Calculated properties

Crystal & Space group & System & Functional & Remark & Result & expt. \\
\hline
cubic Rb2LiSbF6 & Fm-3m & - & rev-vdW-DF2 & - & density 4.28 g/cm³; energy above competing phases 56 meV/atom & - \\
tetragonal Zr4Pd5Sb5 & I-4 & - & r2SCAN & - & bulk modulus 113 GPa & - \\
hexagonal Ga3AsP3H3 & P6_3mc & ISPIN = 1 & HSEsol & - & theoretical least direct gap 2.09 eV; density 3.67 g/cm³ & - \\
rhombohedral Bi3Te4 & R-3m & - & r2SCAN+rVV10 & - & formation energy -0.2 eV per atom & - \\
hexagonal LaPt4Cu & P-6m2 & - & r2SCAN & - & formation energy -0.8 eV per atom & - \\
monoclinic LiZr3TaN6 & C2 & - & r2SCAN & - & lowest optical vibration at Γ 79 cm⁻¹; highest vibration at Γ, without the longitudinal shift 767 cm⁻¹ & - \\
orthorhombic Rb2Mg3Te4 & C222 & - & r2SCAN+rVV10 & - & formation energy -1.2 eV per atom & - \\
triclinic Cu3Nb2O8 & P-1 & - & HSE06 & without scattering by spins & lattice thermal conductivity along a at 300 K by the Boltzmann equation in HSE06 7.92 W/(m K); lattice thermal conductivity along b at 300 K by the Boltzmann equation in HSE06 7.59 W/(m K); lattice thermal conductivity along c at 300 K by the Boltzmann equation in HSE06 4.79 W/(m K); mean lattice thermal conductivity with one isotope of each element at 300 K by the Boltzmann equation in HSE06 6.57 W/(m K); lattice thermal conductivity in its best direction at 300 K by the Boltzmann equation in HSE06 8.89 W/(m K) & thermal conductivity = 6.1 W/(m K) (polycrystal, 95% dense, 295 K, xenon flash) \\